| crystal | space group | case | theory | remark | result | expt. |
|---|---|---|---|---|---|---|
| Co2FeScSb2 | Pmn2_1, #31 | Cu_Co (next to 1 Fe, 4 Sb and 3 Sc), on 1 of 8 sublattice sites | PET-OMat-S (machine-learned potential) | - | substitutional energy 0.32 eV | - |
| Zn4Ca5Ge | P4/mmm, #123 | (110)-oriented surface, 5.1 Å thick | LDA | doubtful: it includes the strain energy of another functional's geometry | surface energy σ 0.97 J/m^2 | - |
| Bi2CuTi4 | I4/mcm, #140 | (101)-oriented surface, 8.7 Å thick | r2SCAN | - | average DOS within approximately ±0.2 eV of the Fermi level 1.187 states/eV per atom | - |
| LiCa2NSe | P4/mmm | neutral N vacancy, 40-atom cell | PBEsol | - | average outward displacement of the defect's nearest neighbors 0.130 Å; maximum host-atom displacement 0.130 Å | - |
| wolframite-type MgMoO4 | P2/c | - | SCAN+rVV10 | - | calculated largest Eg near the Fermi energy 2.872 eV; calculated HOMO-LUMO energy gap ΔEHL 2.872 eV | MgMoO4 (C2/m): optical gap = 4.97 eV (the energy at which the edge's Urbach tails converge, from 100 to 500 K, by optical absorption, on a single crystal) |
| Zr2HfSe2Te4 | P1, #1 | Sb_Te (site 1 of 4), on 1 of 16 sublattice sites | MGGAC | - | average DOS within approximately ±0.4 eV of the Fermi level 0.173 states/eV per atom | - |
| Pt4Ir3CoSi4 | I-42m, #121 | - | r2SCAN | - | average DOS within approximately ±0.4 eV of the Fermi level 0.517 states/eV per atom; energy relative to the composition-weighted average of CoPtSi and IrPtSi in their P4/nmm forms 3.127 meV/atom | - |
| ordered Mg0.25Cd0.75Te | Pm, #6 | In_Cd (site 3 of 3), on 1 of 12 sublattice sites | HSE06 | doubtful | M_tot per cell 1 μB | - |
| In2CuAgSe4 | I-42m, #121 | - | PET-OMAD-S (machine-learned potential) | - | elastic modulus C44 23.91 GPa; Poisson's ratio (Voigt–Reuss–Hill average) 0.369; polycrystalline longitudinal sound velocity 3.673 km/s; transverse wave speed cT in a polycrystalline solid 1.675 km/s; elastic Debye temperature θD 190.7 K | - |
| CuGd | Pm-3m, #221 | - | PET-OMat-S (machine-learned potential) | - | heat of formation -0.21 eV/atom | - |
| ZrHfSi4C6 | Cm, #8 | - | AM05 | doubtful: it includes the strain energy of another functional's geometry | heat of formation -0.04 eV/atom | - |
| AlTiZr2 | Fm-3m, #225 | Y_Zr, on 1 of 16 sublattice sites | HSE06 | - | average DOS within approximately ±0.4 eV of the Fermi level 0.485 states/eV per atom; spin polarisation of the electronic states near the Fermi level -35.25 %; M_tot per cell 22.52 μB; largest atomic spin magnetic moment 1.872 μB | - |
| ordered Mg0.125Cd0.875Te | Cm, #8 | As_Te (site 3 of 8), on 1 of 24 sublattice sites | r2SCAN | - | lattice parameter along the a axis 7.995 Å; b-axis lattice constant 4.617 Å; cell length c 30.22 Å; average bond length at the dopant site (4 nearest neighbors) 2.605 Å; relative change in mean atomic volume -0.998 % | - |
| tetragonal Fe2B | I4/mcm, #140 | Ag_Fe, on 1 of 16 sublattice sites | PBEsol | - | average DOS within approximately ±0.4 eV of the Fermi level 0.827 states/eV per atom; spin polarisation of the electronic states near the Fermi level -14.51 %; M_tot per cell 25.64 μB; largest atomic spin magnetic moment 1.915 μB | - |
| Al3GaN2P2 | P3m1, #156 | (11-20)-oriented surface, 7.0 Å thick | HISS | - | ionisation energy 6.06 eV | - |
| Zn2HgMgSe2S2 | Cm, #8 | - | OFR2 | - | atomic volume 23.0 A^3/atom | - |
| GeS | P2_1/m, #11 | Pb_Ge, 12.5% Pb doping | LDA | - | calculated largest Eg near the Fermi energy 0.431 eV; calculated HOMO-LUMO energy gap ΔEHL 0.431 eV | undoped GeS (orthorhombic, Pnma): band gap = 1.74 eV (4.2 K) |
| MnRu2As | Fm-3m | (110) surface, 6.3 Å film | HSE06 | - | net magnetization 0.95 μB per atom | - |
| GaInB2N4 | I-42m, #121 | V_In^{0}, 32-site supercell | r2SCAN | - | M_tot per cell 3 μB; largest atomic spin magnetic moment 0.507 μB | - |
| TiNaCsO3 | Cmcm, #63 | Br_O (6-fold site), on 1 of 24 sublattice sites | TASK | - | M_tot per cell 1 μB; largest atomic spin magnetic moment 0.829 μB | - |
| Ruddlesden–Popper Ti2Sr3O7 | - | S_O (site 1 of 3), on 1 of 28 sublattice sites | PBEsol | - | substitutional energy 3.99 eV | - |
| AlCu2Ca | R3m, #160 | (11-20)-oriented surface, 8.3 Å thick | PBEsol | - | average DOS within approximately ±0.2 eV of the Fermi level 0.679 states/eV per atom | - |
| InCuPt2 | I4/mmm, #139 | - | BLYP | - | average DOS within approximately ±0.2 eV of the Fermi level 0.274 states/eV per atom; mean Fermi speed 9.733 10⁵ m/s | - |
| Lu3Li3SeS5 | Cm, #8 | - | PBEsol | - | relative permittivity εr (electronic contribution, averaged over directions) 6.469; n_avg (long-wavelength limit, mean over directions) 2.543 | - |
| stannite ZnCu2GeSe4 | - | Re_Ge, on 1 of 4 sublattice sites | r2SCAN | - | calculated HOMO-LUMO energy gap ΔEHL 0.000 eV | - |
| SnSi11 | P31m, #157 | O_i^{0}, 36-site supercell | PBEsol | - | maximum host-atom displacement 0.434 Å | - |
| M'-YTaO4 | P2/c | Cd substituting for Y, 1 in 4 | HSE06 | - | calculated largest Eg near the Fermi energy 4.954 eV; calculated HOMO-LUMO energy gap ΔEHL 0.000 eV; M_tot per cell 1 μB; largest atomic spin magnetic moment 0.182 μB | YTaO4 (P2/c): optical gap = 5.1 eV (at an unstated temperature, from absorption and luminescence, on a powder) |
| Fe3CoP4 | Pm | Pt substituting for Co, 1 in 4 | r2SCAN | doubtful | average DOS within approximately ±0.4 eV of the Fermi level 0.318 states/eV per atom; M_tot per cell 3.189 μB; largest atomic spin magnetic moment 1.151 μB | - |
| Zn2Ag3La | P6/mmm, #191 | V_Ag^{0}, 36-site supercell | r2SCAN | - | average outward displacement of the defect's nearest neighbors -0.057 Å; maximum host-atom displacement 0.064 Å | - |
| Sn3Sr9O2 | P-3m1, #164 | Sb_Sn (site 2 of 2), on 1 of 6 sublattice sites | HSE06 | doubtful: it includes the strain energy of another functional's geometry | substitutional energy -0.31 eV | - |
| NiIrSr2 | R3m, #160 | - | MS0 | - | average DOS within approximately ±0.4 eV of the Fermi level 1.169 states/eV per atom | - |
| VCl3 | P-31m | sheet, 1 layer | LDA | doubtful: it includes the strain energy of another functional's geometry | heat of formation -1.36 eV/atom | - |